DFT results

[LAK] cubic Cu₃Cr (Pm-3m), fixed CrIr₃ cell: magnetization M = 1.11 μB/atom
[PBEsol+SOC] inverse Heusler CoFe₂Ge, uniaxially strained by +2% along [001]: magnetization M = 1.25 μB/atom; vs lab value: unstrained CoFe2Ge (F-43m): saturation moment per atom = 1.35 μB (polycrystal, 5 K, SQUID magnetometry at 5 T)
[rMS-RPBEl] orthorhombic Zn₆Ni₅Mn (Immm): magnetization M = 0.30 μB/atom
[r2SCAN-L] orthorhombic PtCoMnHf (Pmmm), under biaxial strain of -1% in the (001) plane: magnetization M = 0.96 μB/atom